Computed values

CrB-type strontium monosilicide (Cmcm, orthorhombic) by HSE06 => softest optical mode frequency at q = 0 (negative if unstable) 112.0 cm-1
NaTlCu2Te2 (P-3m1, trigonal) by PBEsol => single-crystal elastic constant C13 18.68 GPa, single-crystal elastic constant C33 33.92 GPa, single-crystal elastic constant C44 13.52 GPa, Poisson's ratio (Hill) 0.298, polycrystalline longitudinal elastic wave velocity vl 3.050 km s⁻¹, polycrystalline transverse sound velocity 1.636 km s⁻¹
rock-salt ZrN (Fm-3m), -0.8% biaxial strain in the (110) plane by r2SCAN => volume 11.9 A^3/atom; vs expt.: unstrained ZrN (Fm-3m): volume = 11.99 Å³/atom (diffraction)
BaCa2PAs (P4mm, tetragonal), keeping the BaCa2PSb lattice by r2SCAN (remark: without LO-TO splitting) => ω_max(Γ) 305 cm-1
Ta4Pd5Pt (Cmmm, orthorhombic) by PET-OMat-S (machine-learned potential) => E_form -0.41 eV/atom
YRhAuCd (Pmmm, orthorhombic) by PBEsol (remark: without LO-TO splitting) => ω_max(Γ) 180 cm-1
HfNbV2N4 (P3m1, trigonal) by HSE06 (remark: doubtful: it includes the strain energy of another functional's geometry) => E_form -1.21 eV/atom
Cs2NiF6 (Fm-3m) by r2SCAN => unit-cell edge length a 8.875 Å, ρ_calc 4.167 g/cm³, mean nearest-neighbor separation 2.095 Å; vs expt.: a = 8.92 Å (cubic)